{"formula": "Rb2AsI5", "sg": "I4mm", "xc": "MACE-MPA-0 (machine-learned potential)", "enthalpy of formation [eV/atom]": -1.0}
{"formula": "full-Heusler MnCo2Sn", "xc": "RPA@PBEsol", "remark": "doubtful: it includes the strain energy of another functional's geometry", "enthalpy of formation [eV/atom]": -0.2, "experiment": "formation enthalpy = -62.5 kJ/mol (give or take 0.029, at 298 K, by direct synthesis calorimetry)"}
{"formula": "Ti3TaGa2N2", "sg": "P3m1", "xc": "rev-vdW-DF2", "remark": "doubtful: it includes the strain energy of another functional's geometry", "enthalpy of formation [eV/atom]": -1.2}
{"formula": "CaPdAl6", "sg": "P4/mmm", "xc": "vdW-DF-cx", "enthalpy of formation [eV/atom]": -0.4}
{"formula": "ordered LaZn0.5Cd1.5", "sg": "P-6m2", "xc": "rSCAN", "remark": "doubtful: it includes the strain energy of another functional's geometry", "enthalpy of formation [eV/atom]": -0.4}
{"formula": "IrAl", "sg": "P4/mmm", "xc": "DFT (LDA)", "enthalpy of formation [eV/atom]": -1.0, "experiment": "IrAl (Pm-3m): formation enthalpy = -185 kJ/mol (give or take 0.018, by direct synthesis calorimetry)"}
{"formula": "In3Ga3SeS2Te3", "sg": "P1", "xc": "r2SCAN+D3(BJ)", "enthalpy of formation [eV/atom]": -0.5}
{"formula": "ordered Na0.5Li0.5CoO2", "sg": "R-3m", "case": "2:2 superlattice", "xc": "DFT (r2SCAN)", "enthalpy of formation [eV/atom]": -1.7}